When Hf6SnO13 [P-1] is calculated with r2SCAN, the B0 is 158 GPa.

When La2MnTaO6 [P21/c] is calculated with r2SCAN, the B0 is 160 GPa.

When spinel cadmium aluminum sulfide is calculated with r2SCAN, the B0 is 88 GPa. In experiments on CdAl2S4 (I-4), the bulk modulus is 44.6 GPa (powder, high-pressure X-ray diffraction).

We ran r2SCAN+U on Cr5O12 [P213] and found that its B0 is 70 GPa.

We ran r2SCAN+rVV10 on KSi2As2 [Immm] and found that its B0 is 27 GPa.

When Ba2NiTiO6 [P-3m1] is calculated with r2SCAN+U, the B0 is 87 GPa.

We ran r2SCAN+rVV10 on NaAgNi2V2O8 [P21/m] and found that its B0 is 119 GPa.

We ran r2SCAN+rVV10 on ordered Li2Hg0.5Cd0.5SnS4 [Pm] and found that its B0 is 41 GPa.

We ran r2SCAN+rVV10 on Nd6IrTe5 [C2/m] and found that its B0 is 54 GPa.

When Rb3Al11O18 [C2/m] is calculated with r2SCAN+rVV10, the B0 is 105 GPa.

We ran r2SCAN on Ti2Si [P-62m] and found that its B0 is 147 GPa.

When HfCu6Ga2Al2Ge2 [Immm] is calculated with PBEsol, the B0 is 128 GPa.

We ran r2SCAN+D4 on Bi20Se3 [R-3m] and found that its B0 is 33 GPa.

When Sc3Ti2B4N3 [P63mc] is calculated with r2SCAN, the B0 is 231 GPa.

We ran r2SCAN on Ga2Ge2O7 [P2/m] and found that its B0 is 203 GPa.

When erbium(II) chloride [F-43m] is calculated with r2SCAN+D4, the B0 is 32 GPa.

When KF [Fm-3m] is calculated with PBEsol, the B0 is 33 GPa. In the lab, it shows a bulk modulus of 30.5 GPa (rocksalt, 293 K).

We ran PBEsol on Hf6Sn3C4 [P-6m2] and found that its B0 is 152 GPa.

We ran r2SCAN+rVV10 on MgZnBe3Se3S2 [Cmc21] and found that its B0 is 76 GPa.

When Dy2Pt2O7 [Imma] is calculated with r2SCAN, the B0 is 212 GPa.

When KSc9Zr4O2 [P-6m2] is calculated with r2SCAN, the B0 is 73 GPa.

When BaCuH [P63/mmc] is calculated with r2SCAN, the B0 is 35 GPa.

When CsSc2Hf5N8 [R-3m] is calculated with r2SCAN, the B0 is 185 GPa.

We ran r2SCAN+rVV10 on KTaW2Te3 [P21/m] and found that its B0 is 34 GPa.